DFT results

| Compound | Symmetry | System | Functional | Remark | Result | observed |
|---|---|---|---|---|---|---|
| BaPtAu4 | Cmmm | P = 2 GPa | HISS | without LO-TO splitting | highest optical phonon frequency at Γ 177 cm-1 | - |
| BaAl2Si2 | I4/mmm | - | hybrid DFT (HSE06) | - | calculated Eg 0.00 eV | - |
| Cs2KMoBr6 | Fm-3m | - | DFT-PBEsol | - | magnetic moment 0.30 μ_B/atom | - |
| CIN | R3m | at 3 GPa | HSE06+D3 | without LO-TO splitting | highest optical phonon frequency at Γ 2312 cm-1 | CIN (R3m) at ambient pressure: highest zone-centre phonon = 2172 cm⁻¹ (78 K, Raman) |
| PtTe5 | P2/m | - | PET-OMat-S (machine-learned potential) | - | atomic volume 30.2 A^3/atom | - |
| BaBe2N2 | I4/mcm | - | PET-OMAD-S (machine-learned potential) | - | VRH shear modulus G 64.02 GPa; modulus of elasticity (Hill average) 158.2 GPa; C11 232.2 GPa; C12 126.1 GPa; C13 30.05 GPa; C33 134.3 GPa | - |
| Sr2RuAlO6 | Fm-3m | biaxially strained by +1.5% in the (001) plane, cell otherwise fixed | HSE12s | not the ground state | softest optical mode frequency at q = 0 (negative if unstable) 47.25 cm-1 | - |
| Pb2TeCl2 | P-3m1 | - | GLLB-SC | - | calculated Eg 2.66 eV | - |